optB88-vdW run on BaSrPbHfO₆ [F-43m] finished: average volume per atom = 15.3 A^3/atom
DFT (PBEsol) run on ScGaN₂ [P4/mmm] finished: average volume per atom = 10.4 A^3/atom
GFN1-xTB (tight binding) run on Ga₃Al₂As₅ [Cm] finished: average volume per atom = 23.1 A^3/atom
PBE+D3(BJ) run on HfZrS₆ [Pm] finished: average volume per atom = 20.0 A^3/atom
DFT (PBE) run on HfSiO4 [Cmmm] finished: average volume per atom = 10.5 A^3/atom; vs measured: HfSiO4 (I41/amd): volume = 10.73 Å³/atom (diffraction)
DFT-LDA run on PbSn₃O₄ [Amm2] finished: average volume per atom = 17.6 A^3/atom
MACE-MPA-0+D3(BJ) (machine-learned potential) run on Cd2Zn2PbGeO8 [Pmm2] finished: average volume per atom = 12.9 A^3/atom
rigid-ion Morse (force field) run on Li₄SiO₄ [Cmcm] finished: average volume per atom = 9.2 A^3/atom
vdW-DF run on brucite-type H₂FeO₂ finished: average volume per atom = 8.9 A^3/atom; vs measured: H2FeO2 (Cmcm): volume = 7.45 Å³/atom (diffraction)
DFT-LDA run on Pd₂AsP₃ [P1] finished: average volume per atom = 16.7 A^3/atom
MACE-MPA-0 (machine-learned potential) run on Si₃GeO₈ [P-4m2] finished: average volume per atom = 18.2 A^3/atom
DFT (PBEsol) run on monoclinic NaOH finished: average volume per atom = 10.4 A^3/atom; vs measured: volume = 10.98 Å³/atom (diffraction)